Calculated properties

Pb₇SSe₃Te₃ (Cm, #8), +4.5% shear deformation between [100] and [010] by PBEsol (remark: doubtful: the cell's symmetry or starting geometry may have kept it from a lower structure) -> strain energy per atom 2.866 meV per atom, shear stress τ 0.678 GPa
HfTa₂CN₂ (P3m1, #156) by SevenNet-0 (machine-learned potential) -> lowest Γ-point phonon frequency excluding acoustic modes (imaginary reported as negative) 71.69 cm-1
beta-Si₃N₄, +1.5% (0001) biaxial strain by PBE -> lattice constant a 7.779 Å, lattice parameter c 2.910 Å, density 3.055 g/cm3, average nearest-neighbor distance 1.757 Å, shortest center-to-vertex distance in the Si coordination polyhedron 1.756 Å, longest Si–X distance (X = first-shell neighbor) 1.767 Å [expt.: unstrained Si3N4 (β, P63/m): a = 7.602, c = 2.907 Å, density = 3.19 g/cm³ (x-ray diffraction)]
Hf2ZrTiN4 (C2/m), +3% shear strain between [001] and [010] by PBEsol -> calculated energy band gap 0.0 eV
CoZnTe₂ (P-4m2, #115), under biaxial strain of +3% in the (001) plane, other dimensions fixed by PBEsol -> average nearest-neighbor distance 2.571 Å, shortest center-to-vertex distance in the Zn coordination polyhedron 2.662 Å, longest Zn–X distance (X = first-shell neighbor) 2.662 Å
MgZnO₂ (Cm, #8), P = 12 GPa by LDA -> hole effective mass mh* harmonically averaged over directions 0.875 m0
AgCo2BiO4 (P4/nmm) by PBE+U -> enthalpy of formation -1.1 eV/atom
SiSn (F-43m), at 2 GPa by HSEsol -> calculated energy band gap 1.0 eV
In₂Au₂SbAs₂P (Pmm2, #25) by PW91 -> calculated energy band gap 0.0 eV
ZrTiO₄ (P-4m2, #115), P = 2 GPa by PBE -> V/N 11 Å3/atom
MgCdZn2O4 (Amm2), +0.75% uniaxial strain along [010] by PBE (remark: doubtful) -> static k value 10
In₂ClBr, free-standing 2D crystal, both in-plane lattice constants changed by +3% by HSE06@PBE (remark: doubtful) -> ionization energy 5.6 eV
LiF (Fm-3m, #225), [001] axis strained by +1%, remaining dimensions unchanged by GW (G0W0 from PBE) -> calculated energy band gap 13.2 eV [expt.: unstrained LiF (NaCl structure, Fm-3m): band gap = 13.6 eV]
Pb₃NiNb₂O₉ (Cm, #8) by r2SCAN -> largest atomic spin magnetic moment 1.690 μB
TiMo₃S₈ (P-6m2, #187), -2% (0001) biaxial strain by GFN1-xTB (tight binding) (remark: doubtful: it relaxed to a cell whose proportions differ from the given one's by over 8%) -> V/N 17 Å3/atom
wurtzite GaP, +3.6% shear deformation between [11-20] and [0001] by PBE -> calculated min. direct gap 1.236 eV [expt.: GaP (P63mc): band gap = 2.19 eV (nanostructure, film, 10 K, photoluminescence excitation)]
C15 SrRh₂ by PBEsol -> lowest Γ-point phonon frequency excluding acoustic modes (imaginary reported as negative) 81.07 cm-1
MoSSe (P-3m1, #164) by r²SCAN+rVV10 -> modulus of rigidity (Hill average) 29.54 GPa, Hill Young's modulus EH 74.35 GPa, C11 203.4 GPa, C12 54.35 GPa, C13 14.43 GPa
Co₂GeSi (P2₁, #4), uniaxial strain ∥ [001]: -1.5% by PET-OMat-S (machine-learned potential) -> V/N 12 Å3/atom
SnCdSSe, free-standing 2D crystal, both in-plane lattice constants changed by -1.6% by PBEsol -> average nearest-neighbor distance 2.566 Å, thickness excluding van der Waals radii 2.739 Å, shortest center-to-vertex distance in the Cd coordination polyhedron 2.501 Å, longest Cd–X distance (X = first-shell neighbor) 2.601 Å
SrAl2Te4 (I422) by PBEsol -> C33 75.33 GPa, C44 20.68 GPa, Poisson's ratio (Hill) 0.244, isotropic aggregate VP 3.256 km/s, transverse elastic wave velocity in the polycrystal 1.894 km/s, Debye characteristic temperature from elastic data 197.3 K
Au₃Cu₃Sn₅In (P3m1, #156) by MACE-MPA-0 (machine-learned potential) -> bulk modulus 69 GPa
RbAgCuBr₄ (P4₂/mmc, #131), -2% (100) biaxial strain by PBEsol -> calculated energy band gap 0.0 eV
wurtzite ZnO (P6₃mc, #186) by PBE -> V/N 12 Å3/atom [expt.: volume = 11.90 Å³/atom (298 K, diffraction)]